Computed values

| Formula | Space group | System | Theory | Remark | Result | expt. |
|---|---|---|---|---|---|---|
| lithium metagallate | I-42d, #122 | neutral oxygen vacancy (VO), calculated in a cell of 32 atoms | DFT (LDA) | - | calculated max. energy gap near EF 2.816 eV; calculated E_gap (HOMO-LUMO) 2.816 eV | LiGaO2 (Pna21): optical gap 5.6 eV (at an unstated temperature, on a sample made by ion exchange) |
| cesium potassium gold antimonide CsK2Au3Sb2 | R-3m, #166 | rubidium at the cesium position (RbCs), on 1 of 4 sublattice sites | v2-sregTM | - | calculated max. energy gap near EF 0.994 eV; calculated E_gap (HOMO-LUMO) 0.994 eV | - |
| orthorhombic perovskite calcium zirconium trioxide | - | molybdenum at the calcium position (MoCa), on 1 of 8 sublattice sites | r2SCAN0 | doubtful | calculated max. energy gap near EF 3.512 eV | - |
| Cd3Pb3S4Se2 | Cm, #8 | neutral sulfur antisite on the selenium site (SSe) (next to 3 Cd and 1 Pb), calculated in a cell of 36 atoms | DFT (PBEsol) | - | calculated max. energy gap near EF 1.004 eV; calculated E_gap (HOMO-LUMO) 1.004 eV | - |